DFT results

With MACE-MPA-0 (machine-learned potential), we obtain for Ir<sub>2</sub>Al<sub>3</sub> (I4/mmm, #139) a volume of 13.9 Å³/atom.
Calculations on Ir2PtNi (P4/mmm) with HSE yield a volume of 13.4 Å³/atom.
With r2SCAN+rVV10, we obtain for ordered MoTe<sub>0.25</sub>S<sub>1.75</sub> (R3m, #160) a volume of 19.2 Å³/atom.
With PET-MAD-S 1.6 (machine-learned potential), we obtain for ZrPd<sub>2</sub>Ga (P6<sub>3</sub>/mmc, #194) a volume of 17.0 Å³/atom.
With r²SCAN, we obtain for Mg<sub>2</sub>NbN<sub>3</sub> (C2/c, #15) a volume of 12.3 Å³/atom.
As measured, La3Se4 (I-43d) has a volume of 26.45 Å³/atom (diffraction). Calculations on La3Se4 (R-3m) with r2SCAN+rVV10 yield a volume of 31.5 Å³/atom.
With MS2, we obtain for SrNbNO<sub>2</sub> (I4/mcm, #140) a volume of 13.2 Å³/atom.
With rev-vdW-DF2, we obtain for SnNS<sub>3</sub> (R-3, #148) (uniaxially strained by -3.6% along [11-20]) a volume of 19.8 Å³/atom.
Calculations on CaAlF<sub>6</sub> (Fm-3m, #225) with GGA-PBEsol yield a volume of 16.5 Å³/atom.
As measured, unstrained SiF4 (I-43m) has a volume of 15.83 Å³/atom (diffraction). Calculations on tetrafluorosilane (C2/c, #15) (under biaxial strain of -1% in the (001) plane) with vdW-DF-C09 yield a volume of 11.6 Å³/atom.
Calculations on In<sub>4</sub>Al<sub>2</sub>P<sub>3</sub>As<sub>3</sub> (P3m1, #156) with GFN1-xTB (tight binding) yield a volume of 24.8 Å³/atom.
When K2NiF4 (I4/mmm) is measured, the volume is 14.99 Å³/atom (diffraction). With DFT-LDA, we obtain for K2NiF4 (I4/mmm) (remark: not the ground state) a volume of 13.8 Å³/atom.
Calculations on silver tetracyanoborate (P-43m, #215) (uniaxially strained by +1.6% along [001]) with r²SCAN yield a volume of 18.9 Å³/atom.
With rev-vdW-DF2, we obtain for Li<sub>2</sub>BeSnSe<sub>4</sub> (I-4, #82) a volume of 23.1 Å³/atom.
With SevenNet-l3i5 (machine-learned potential), we obtain for Cd<sub>2</sub>ZnO<sub>2</sub>Cl<sub>2</sub> (C2/m, #12) a volume of 18.2 Å³/atom.
With HSE, we obtain for ordered Ga<sub>0.5</sub>Al<sub>0.5</sub>As<sub>0.75</sub>Sb<sub>0.25</sub> (P3m1, #156) a volume of 24.4 Å³/atom.
With SevenNet-0 (machine-learned potential), we obtain for VCrB8 (Pmn21) (at 8 GPa) a volume of 7.4 Å³/atom.
With SevenNet-l3i5 (machine-learned potential), we obtain for Hf<sub>6</sub>PtAl<sub>2</sub> (P-62m, #189) (uniaxially strained by +0.8% along [1-100]) a volume of 20.4 Å³/atom.
Calculations on Zr3Ti3Sn2Ga (P-62m) with PET-OMat-S (machine-learned potential) yield a volume of 20.3 Å³/atom.
Calculations on Ba<sub>2</sub>HfTaO<sub>6</sub> (P4/mmm, #123) (under biaxial strain of +1% in the (110) plane) with GGA-PBEsol yield a volume of 14.1 Å³/atom.
With r²SCAN, we obtain for Cd<sub>3</sub>Al<sub>2</sub>S<sub>5</sub>Se (R3, #146) a volume of 24.9 Å³/atom.
With r²SCAN, we obtain for Ti<sub>4</sub>NbMo<sub>3</sub>Fe<sub>4</sub> (P2/m, #10) a volume of 14.6 Å³/atom.
Calculations on TiMo<sub>5</sub>Ir<sub>2</sub> (P-4m2, #115) with MACE-MPA-0 (machine-learned potential) yield a volume of 15.2 Å³/atom.
With r²SCAN, we obtain for ordered Sr<sub>0.5</sub>Ca<sub>0.5</sub>PdAl<sub>2</sub>Si (C2, #5) (under biaxial strain of +2.4% in the (100) plane) a volume of 19.6 Å³/atom.
With PET-OMat-S (machine-learned potential), we obtain for Ta<sub>3</sub>GeN (Cmcm, #63) a volume of 14.5 Å³/atom.
Calculations on Li3VTe4 (P-43m) with r2SCAN+SOC yield a volume of 35.6 Å³/atom.
With TPSS, we obtain for GaBiS<sub>4</sub> (Cmmm, #65) a volume of 23.5 Å³/atom.
With GGA-PBEsol, we obtain for CrRuFe<sub>2</sub>P<sub>4</sub> (Pm, #6) a volume of 11.7 Å³/atom.
With GGA-PBEsol, we obtain for CoPtSi<sub>4</sub> (P4/mmm, #123) a volume of 14.1 Å³/atom.
Calculations on Ag2Al2STe3 (P1) with PET-OMat-S (machine-learned potential) yield a volume of 28.7 Å³/atom.
With rev-vdW-DF2, we obtain for K<sub>2</sub>HfBr<sub>5</sub>I (I4mm, #107) a volume of 33.8 Å³/atom.
Calculations on HgAlGaSe<sub>2</sub>Te<sub>2</sub> (C2, #5) with r²SCAN yield a volume of 29.6 Å³/atom.